Simulation summary

rVV10 gives LiScI4 (space group P2/m, No. 10) a shear modulus (Hill average) of 8.74 GPa, a Young's modulus (Hill average) of 22.49 GPa and a Poisson's ratio (Hill average) of 0.286.
PET-OMAD-S (machine-learned potential) gives CdHg2Zn2Te5 (space group Imm2, No. 44) a shear modulus (Hill average) of 15.63 GPa, a Young's modulus (Hill average) of 41.86 GPa, a Poisson's ratio (Hill average) of 0.339, a longitudinal speed of sound in a polycrystal of 3.096 km/s, a transverse speed of sound in a polycrystal of 1.528 km/s and an elastic Debye temperature of 161.2 K.
PET-OMat-S (machine-learned potential) predicts that Sr3CeHg4 (space group Im-3m, No. 229) has a shear modulus (Hill average) of 18.65 GPa, a Young's modulus (Hill average) of 47.16 GPa, a highest zone-centre vibration of the computed cell of 115.5 cm⁻¹, an energy of mixing from CeHg and SrHg in the Pm-3m structure of 15.16 meV/atom, a Poisson's ratio (Hill average) of 0.264 and a longitudinal speed of sound in a polycrystal of 2.698 km/s.
PET-OMat-S (machine-learned potential) predicts that YZrPt (space group P4/nmm, No. 129) has a shear modulus (Hill average) of 23.60 GPa, a Young's modulus (Hill average) of 64.76 GPa, an elastic constant C11 of 109.2 GPa, an elastic constant C12 of 50.65 GPa, an elastic constant C13 of 82.53 GPa and an elastic constant C33 of 151.6 GPa.
PET-OMat-S (machine-learned potential) predicts that ordered TiSi0.5Sn0.5 (space group I-4m2, No. 119) has a shear modulus (Hill average) of 51.89 GPa, a Young's modulus (Hill average) of 135.8 GPa, an elastic constant C11 of 178.3 GPa, an elastic constant C12 of 147.7 GPa, an elastic constant C13 of 50.31 GPa and an elastic constant C33 of 215.6 GPa.
HSE06 gives La2PtAu (space group P4/mmm, No. 123) a shear modulus (Hill average) of 18.40 GPa, a Young's modulus (Hill average) of 51.20 GPa, an elastic constant C11 of 120.6 GPa, an elastic constant C12 of 58.30 GPa, an elastic constant C13 of 59.98 GPa and an elastic constant C33 of 108.7 GPa.
EAM (force field) gives MoAl3Cu2 (space group P4/mmm) (remark: doubtful: it relaxed to a cell whose proportions differ from the given one's by over 8%) a shear modulus (Hill average) of 33.27 GPa, a Young's modulus (Hill average) of 90.37 GPa, an elastic constant C11 of 170.3 GPa, an elastic constant C12 of 56.20 GPa, an elastic constant C13 of 89.42 GPa and an elastic constant C33 of 146.2 GPa.
GFN1-xTB (tight binding) predicts that Ge4C (space group C2/m, No. 12) has a shear modulus (Hill average) of 35.34 GPa, a Young's modulus (Hill average) of 93.42 GPa, a Poisson's ratio (Hill average) of 0.322, a Vickers hardness (empirical estimate) of 5.336 GPa, a longitudinal speed of sound in a polycrystal of 5.080 km/s and a transverse speed of sound in a polycrystal of 2.605 km/s.
PET-MAD-S 1.6 (machine-learned potential) predicts that ScTi2Si2 (space group P4/mbm, No. 127) has a shear modulus (Hill average) of 89.49 GPa, a Young's modulus (Hill average) of 213.1 GPa, an elastic constant C11 of 254.6 GPa, an elastic constant C12 of 44.98 GPa, an elastic constant C13 of 71.16 GPa and an elastic constant C33 of 162.5 GPa.
PBEsol gives MgNa2SnSSe3 (space group Cm) a shear modulus (Hill average) of 5.61 GPa, a Young's modulus (Hill average) of 15.88 GPa, a Poisson's ratio (Hill average) of 0.414, a longitudinal speed of sound in a polycrystal of 3.397 km/s and a transverse speed of sound in a polycrystal of 1.300 km/s.
PBEsol predicts that InGaAlN3 (space group Cm, No. 8) has a shear modulus (Hill average) of 88.51 GPa, a Young's modulus (Hill average) of 226.8 GPa, a Poisson's ratio (Hill average) of 0.281, a Vickers hardness (empirical estimate) of 13.36 GPa and a longitudinal speed of sound in a polycrystal of 7.125 km/s.
PET-OMAD-S (machine-learned potential) gives ZnIr2Te4 (space group Fd-3m, No. 227) a shear modulus (Hill average) of 27.83 GPa, a Young's modulus (Hill average) of 74.38 GPa, an elastic constant C11 of 120.2 GPa, an elastic constant C12 of 53.32 GPa, an elastic constant C44 of 24.61 GPa and a Poisson's ratio (Hill average) of 0.336.
SevenNet-l3i5 (machine-learned potential) predicts that LaYSc2Sb2 (space group Imma, No. 74) has a shear modulus (Hill average) of 25.05 GPa, a Young's modulus (Hill average) of 66.72 GPa, a highest zone-centre vibration of the computed cell of 224.1 cm⁻¹, an energy of mixing from YScSb and LaScSb in the P4/nmm structure of 11.62 meV/atom, a Poisson's ratio (Hill average) of 0.331 and a longitudinal speed of sound in a polycrystal of 4.188 km/s.
PET-OMAD-S (machine-learned potential) predicts that TiPd2Cd (space group P4/mmm, No. 123) (remark: doubtful: the cell is unstable against strain in DFT) has a shear modulus (Hill average) of 26.96 GPa, a Young's modulus (Hill average) of 75.63 GPa, an elastic constant C11 of 138.9 GPa, an elastic constant C12 of 134.4 GPa, an elastic constant C13 of 116.5 GPa and an elastic constant C33 of 154.2 GPa.
PET-OMat-S (machine-learned potential) gives Ti4GeC2S (space group P-6m2, No. 187) a shear modulus (Hill average) of 112.5 GPa, a Young's modulus (Hill average) of 273.9 GPa, an elastic constant C11 of 297.7 GPa, an elastic constant C12 of 92.09 GPa, an elastic constant C13 of 94.22 GPa and an elastic constant C33 of 299.2 GPa.
PET-OMAD-S (machine-learned potential) gives KNaAg2C4N4 (space group P2/m) a shear modulus (Hill average) of 7.62 GPa, a Young's modulus (Hill average) of 19.90 GPa, a highest zone-centre vibration of the computed cell of 2182 cm⁻¹, an energy of mixing from NaAgC2N2 and KAgC2N2 in the R-3m structure of 7.039 meV/atom, a Poisson's ratio (Hill average) of 0.306 and a longitudinal speed of sound in a polycrystal of 3.224 km/s.
SevenNet-0 (machine-learned potential) predicts that LiCuGa2SeS3 (space group P1) has a shear modulus (Hill average) of 22.88 GPa, a Young's modulus (Hill average) of 59.75 GPa, a highest zone-centre vibration of the computed cell of 345.3 cm⁻¹, an energy of mixing from LiCuGa2Se4 and LiCuGa2S4 in the I-4 structure of 3.941 meV/atom, a Poisson's ratio (Hill average) of 0.306 and a longitudinal speed of sound in a polycrystal of 4.574 km/s.
PET-OMat-S (machine-learned potential) predicts that In2Ga2AlP5 (space group Imm2, No. 44) has a shear modulus (Hill average) of 39.61 GPa, a Young's modulus (Hill average) of 99.89 GPa, a highest zone-centre vibration of the computed cell of 412.2 cm⁻¹, an energy of mixing from Ga4AlP5 and In4AlP5 in the Imm2 structure of 7.769 meV/atom, a Poisson's ratio (Hill average) of 0.261 and a Vickers hardness (empirical estimate) of 5.981 GPa.
PET-OMat-S (machine-learned potential) predicts that HfSc3Pd2Au6 (space group I4mm, No. 107) has a shear modulus (Hill average) of 47.53 GPa, a Young's modulus (Hill average) of 126.7 GPa, a highest zone-centre vibration of the computed cell of 229.9 cm⁻¹, an energy of mixing from Sc2PdAu3 and Hf2PdAu3 in the P4mm structure of 2.280 meV/atom, a Poisson's ratio (Hill average) of 0.333 and a longitudinal speed of sound in a polycrystal of 3.831 km/s.
PET-OMat-S (machine-learned potential) gives Ti2NiSi2 (space group P4/mbm, No. 127) a shear modulus (Hill average) of 96.94 GPa, a Young's modulus (Hill average) of 239.9 GPa, an elastic constant C11 of 264.0 GPa, an elastic constant C12 of 91.28 GPa, an elastic constant C13 of 112.1 GPa and an elastic constant C33 of 214.9 GPa.
r2SCAN gives InP (space group Cmc21) a shear modulus (Hill average) of 34.24 GPa, a Young's modulus (Hill average) of 87.98 GPa, a Poisson's ratio (Hill average) of 0.285, a longitudinal speed of sound in a polycrystal of 4.918 km/s, a transverse speed of sound in a polycrystal of 2.698 km/s and an elastic Debye temperature of 303.3 K. Experiment gives InP (F-43m) a shear modulus of 34.3 GPa (isotropic average of measured elastic constants), a Young's modulus of 95 GPa (polycrystal), a longitudinal speed of sound of 5.13 km/s and a Debye temperature of 425 K (quoted as acoustic-phonon Debye temperature, approximate). Experiment gives InP (zincblende, F-43m) a Poisson's ratio of 0.369 (300 K, stress and strain within {111} plane; derived from measured elastic constants, ultrasonic wave velocity) and a transverse speed of sound of 3.103 km/s (300 K, one of two shear modes).
PET-OMat-S (machine-learned potential) gives NbIrCo2 (space group P4/mmm, No. 123) a shear modulus (Hill average) of 141.1 GPa, a Young's modulus (Hill average) of 354.8 GPa, an elastic constant C11 of 384.4 GPa, an elastic constant C12 of 210.6 GPa, an elastic constant C13 of 160.3 GPa and an elastic constant C33 of 366.8 GPa.
LDA gives Sn3TeSeI2 (space group Cm, No. 8) a shear modulus (Hill average) of 12.10 GPa, a Young's modulus (Hill average) of 31.13 GPa, a highest zone-centre vibration of the computed cell of 154.0 cm⁻¹, an energy of mixing from Sn3Se2I2 and Sn3Te2I2 in the C2/m structure of 2.102 meV/atom, a Poisson's ratio (Hill average) of 0.287 and a longitudinal speed of sound in a polycrystal of 2.645 km/s.
PBEsol predicts that Ti2VAu (space group Ama2, No. 40) has a shear modulus (Hill average) of 90.80 GPa, a Young's modulus (Hill average) of 231.6 GPa, a Poisson's ratio (Hill average) of 0.275, a longitudinal speed of sound in a polycrystal of 5.593 km/s, a transverse speed of sound in a polycrystal of 3.115 km/s and an elastic Debye temperature of 416.5 K.
PBEsol predicts that Ba4Zn2As3P (space group Cm, No. 8) has a shear modulus (Hill average) of 21.08 GPa, a Young's modulus (Hill average) of 54.30 GPa, a highest zone-centre vibration of the computed cell of 251.8 cm⁻¹, an energy of mixing from Ba2ZnAs2 and Ba2ZnP2 in the Ibam structure of 1.659 meV/atom, a Poisson's ratio (Hill average) of 0.288 and a longitudinal speed of sound in a polycrystal of 3.636 km/s.
MACE-MPA-0 (machine-learned potential) gives LaRuRh2B (space group P4/mmm) a shear modulus (Hill average) of 59.17 GPa, a Young's modulus (Hill average) of 157.5 GPa, an elastic constant C11 of 262.3 GPa, an elastic constant C12 of 97.71 GPa, an elastic constant C13 of 101.8 GPa and an elastic constant C33 of 267.1 GPa.
PBEsol predicts that ordered In0.75Ga0.25N (space group Cm, No. 8) has a shear modulus (Hill average) of 62.17 GPa, a Young's modulus (Hill average) of 163.0 GPa, a highest zone-centre vibration of the computed cell of 601.6 cm⁻¹, an energy of mixing from InN and GaN in the P63mc structure of 43.54 meV/atom, a Poisson's ratio (Hill average) of 0.311 and a Vickers hardness (empirical estimate) of 9.387 GPa.
PBEsol gives CuSnBi (space group F-43m, No. 216) a shear modulus (Hill average) of 13.42 GPa, a Young's modulus (Hill average) of 37.85 GPa, an elastic constant C11 of 122.6 GPa, an elastic constant C12 of 44.13 GPa, an elastic constant C44 of 5.23 GPa and a Poisson's ratio (Hill average) of 0.410.
SevenNet-l3i5 (machine-learned potential) gives Zn2CoNi (space group C2/m) a shear modulus (Hill average) of 44.50 GPa, a Young's modulus (Hill average) of 119.5 GPa, a Poisson's ratio (Hill average) of 0.342, a longitudinal speed of sound in a polycrystal of 4.694 km/s, a transverse speed of sound in a polycrystal of 2.299 km/s and an elastic Debye temperature of 333.5 K.
SevenNet-0 (machine-learned potential) gives YMn2O6 (space group P-31m, No. 162) a shear modulus (Hill average) of 57.30 GPa, a Young's modulus (Hill average) of 150.7 GPa, an elastic constant C11 of 234.4 GPa, an elastic constant C12 of 108.4 GPa, an elastic constant C13 of 93.99 GPa and an elastic constant C33 of 174.3 GPa.
PET-OMat-S+D3(BJ) (machine-learned potential) gives Bi3SbSe2Te4 (space group R3m, No. 160) a shear modulus (Hill average) of 17.90 GPa, a Young's modulus (Hill average) of 46.13 GPa, an elastic constant C11 of 63.25 GPa, an elastic constant C12 of 20.09 GPa, an elastic constant C13 of 27.53 GPa and an elastic constant C33 of 50.36 GPa.
HSE06 predicts that Fe2PbO4 spinel (remark: not the ground state) has a shear modulus (Hill average) of 24.04 GPa, a Young's modulus (Hill average) of 68.50 GPa, an elastic constant C11 of 184.3 GPa, an elastic constant C12 of 135.1 GPa, an elastic constant C44 of 23.67 GPa and a largest spin moment on one atom of 4.187 μB.